Within DFT-PBEsol, rock-salt SnSe (Fm-3m) is found to have a bulk modulus B of 58 GPa. As measured, SnSe (Pnma) has a bulk modulus of 31 GPa (isothermal).
Within DFT-PBEsol, fluorite-type AuIn$_{2}$ (ε_[110] = +2%, uniaxial) is found to have a theoretical energy band gap of 0.00 eV. In the lab, unstrained AuIn2 (Fm-3m) shows a band gap of 0 eV (a metal, no gap).
Within DFT-PBEsol, 2H-SiC (P63mc) (+1.2% uniaxial strain along [0001]) is found to have a unit-cell edge length a of 3.074 angstrom, a lattice parameter c of 5.111 angstrom, a crystal density of 3.183 g/cm3, a mean nearest-neighbour (NN) spacing of 1.887 angstrom, a shortest C nearest-neighbour distance of 1.887 angstrom and a largest C–ligand distance in the first coordination shell of 1.914 angstrom. Experiment gives unstrained SiC (2H (wurtzite), P63mc) a = 3.08, c = 5.05 Å. Experiment gives unstrained SiC (2H wurtzite, P63mc) a density of 3.2 g/cm³ (single crystal, X-ray density, X-ray diffraction).
Within DFT-PBE, rock-salt SrSe (uniaxial ε_[110] = -2.4%, ε$_{⊥}$ = 0) is found to have a theoretical energy band gap of 2.02 eV. When unstrained SrSe (Fm-3m) is measured, the band gap is 3.81 eV (single crystal, optical spectra).